DFT results

Calculations on the neutral oxygen self-interstitial (Oᵢ) in zincblende zinc oxide (Zn-rich environment, 32 atoms per supercell) with PET-OMat-S (machine-learned potential) yield a ΔEf of 4.80 eV.
Calculations on cadmium at the yttrium position (Cd_Y) in YVO₄ (yttrium orthovanadate) [I4₁/amd, no. 141] (16.7% Cd substitution) with DFT (PBEsol) (remark: doubtful: the moment doesn't fit the electron count, so bands are partly filled on this k-mesh) yield a calculated largest Eg near the Fermi energy of 2.943 eV and a calculated energy of the lowest unoccupied state relative to the highest occupied state of 0.000 eV. In experiments on undoped YVO4 (I41/amd), the optical gap is 3.7 eV (powder, 295 K, inflection point of the photoluminescence excitation edge).
With RPBE, we obtain for a (10-10) film of BP (about 8 Å thick, with Ga for the outermost B) a calculated VBM–CBM gap of 0.00 eV.
Calculations on TiMg₄Sr [P-6m2, no. 187] with DFT-LDA yield a unit-cell parameter a of 5.852 Å and a cell length c of 10.24 Å.
With HSE06 hybrid DFT, we obtain for Ti₂ZrHfO₈ [Imm2, no. 44] a calculated VBM–CBM gap of 3.88 eV.
Calculations on In₂PSb [P3m1, no. 156] with r2SCAN meta-GGA yield a unit-cell parameter a of 4.391 Å and a cell length c of 7.259 Å.
Calculations on a neutral Ti vacancy in Ta3TiC4 [P4/mmm] (32-atom cell, from the pure elements) with MACE-MPA-0 (machine-learned potential) yield a ΔEf of 5.50 eV.
With DFT (PBE), we obtain for a sheet of W₆PS₅Se₆ (pair arrangement: intermediate) a pairwise interaction energy ΔE_int (positive = repulsive) of -0.040 eV.
Calculations on Sr2ZrTiO6 [P4/mmm] with DFT (PBE) yield a volume per atom of 13.4 Å³ per atom.
Calculations on Al₄Se₃S [P3m1, no. 156] with PBE+D3(BJ) yield a unit-cell parameter a of 3.684 Å and a cell length c of 16.18 Å.
Calculations on a (10-10) film of AuSn (about 8 Å thick, with Pd for the outermost Sn) with DFT (PBEsol) yield a work function φ of 5.18 eV.
Calculations on GeH [P-3m1] with rev-vdW-DF2 yield a mh* (harmonic average over directions) of 0.094 mₑ.